Simulation summary

DFT (r2SCAN) run on ordered Hg0.5Zn0.5Se0.25Te0.75 [P-4m2], As-for-Te substitution (next to 2 Hg and 2 Zn), 1 in 12 finished: substitution energy = 0.90 eV
r2SCAN+D3(BJ)-ATM run on VNb4O12 [P1], Hf substituting for Nb (site 2 of 4), 1 in 8 finished: calculated gap between filled and empty levels = 0.688 eV
HISS run on BeZn3SeTe3 [Cm], (010) surface, 6.2 Å film finished: calculated smallest direct gap = 3.226 eV
hybrid DFT (HSE06) run on ordered LiTe0.5S1.5 [P21/c] finished: calculated smallest direct gap = 1.288 eV [lab value: optical gap = 1.95 eV (at an unstated temperature, from the optical absorption spectrum)]
hybrid DFT (HSE06) run on Ir2CoPt [P4mm] finished: density of states within about 0.2 eV of the Fermi level = 0.544 states/eV per atom, spin polarisation near the Fermi level = -16.46 %, largest spin moment on one atom = 2.294 μB
r2SCAN+rVV10 run on Cu2Al5 [R-3m], neutral Cu monovacancy, 49-atom cell, Al-rich finished: formation energy = 0.71 eV
DFT (r2SCAN) run on L10 AuCu [P4/mmm] (remark: doubtful) finished: lattice constant a = 2.851 Å [lab value: a = 2.8, c = 3.67 Å (diffraction)]
DFT (r2SCAN) run on CoCu5Al [I4mm], (100) surface, 3.9 Å film finished: surface energy = 1.81 J/m2
DFT (r2SCAN) run on SrTiPt2Al [I-4m2], Sn-for-Al substitution, 1 in 5 finished: lattice constant a = 4.222 Å, lattice constant c = 11.50 Å, mean distance from the doped site to its 4 nearest neighbours = 2.711 Å, change in volume per atom = 1.253 %
DFT (r2SCAN) run on WPt12Cu3 [P4/mmm], Ni-for-Pt substitution (site 5 of 5), 8.33% Ni finished: density of states within about 0.4 eV of the Fermi level = 0.786 states/eV per atom, spin polarisation near the Fermi level = -7.92 %, net spin moment of the cell = 1.534 μB, largest spin moment on one atom = 0.891 μB
hybrid DFT (HSE06) run on ordered Ga0.25Al0.75P0.5Sb0.5 [Cm] finished: calculated widest gap near the Fermi level = 1.235 eV, calculated gap between filled and empty levels = 1.235 eV
SevenNet-0 (machine-learned potential) run on HfTaVSi6 [P2], As-for-Si substitution (next to 1 Hf, 5 Si, 1 Ta and 3 V), 1 in 24 finished: substitution energy = 0.23 eV
r2SCAN+rVV10 run on K2LiScCl6 [I4/m], Tl-for-K substitution, 1 in 10 finished: substitution energy = 2.19 eV
MS0 run on In5GaP6 [C2] finished: hole mass (harmonic mean over directions) = 0.186 m_e
hybrid DFT (HSE06) run on Ca2AuGa (010) [Amm2], 4.1 Å film (remark: doubtful) finished: density of states within about 0.2 eV of the Fermi level = 0.475 states/eV per atom
hybrid DFT (HSE06) run on NaLiZnTe2 [P3m1] finished: elastic constant C33 = 39.34 GPa, elastic constant C44 = 9.59 GPa, Poisson's ratio (Hill average) = 0.277, longitudinal speed of sound in a polycrystal = 3.197 km/s, transverse speed of sound in a polycrystal = 1.776 km/s, elastic Debye temperature = 197.6 K
DFT-PBEsol run on Sc5O2 [P-1], neutral O monovacancy, 28-atom cell finished: density of states within about 0.4 eV of the Fermi level = 1.109 states/eV per atom
HISS run on Al6PAs5 (100) [C2], 6.0 Å film finished: calculated smallest direct gap = 1.331 eV
DFT (r2SCAN) run on HfZr3MoC5 [R3m], O substituting for C (site 3 of 5), 1 in 15 finished: lattice constant a = 3.269 Å, lattice constant c = 39.76 Å, mean distance from the doped site to its 6 nearest neighbours = 2.386 Å, change in volume per atom = -0.428 %
DFT (r2SCAN) run on RhAl3 [P42/mnm], neutral Al vacancy (8-fold site), 32-atom cell finished: density of states within about 0.4 eV of the Fermi level = 0.268 states/eV per atom
hybrid DFT (HSE06) run on ordered Mg0.25Cd0.25Zn0.5Te (11-20) [P3m1], 6.6 Å film finished: calculated band gap = 2.98 eV
PET-MAD-S 1.6 (machine-learned potential) run on CdZn2SSe2 [Cm] finished: volume = 23.6 Å³/atom
B1WC run on B1 InN finished: calculated widest gap near the Fermi level = 0.929 eV, calculated gap between filled and empty levels = 0.929 eV [lab value: InN (phase not stated): band gap = 0.7 eV (298 K, low doping, approximate)]
hybrid DFT (HSE06) run on Rh3Ge2 [P-3m1], neutral H interstitial, 30-atom cell, Ge-rich (remark: doubtful: it includes the strain energy of another functional's geometry) finished: formation energy = 0.37 eV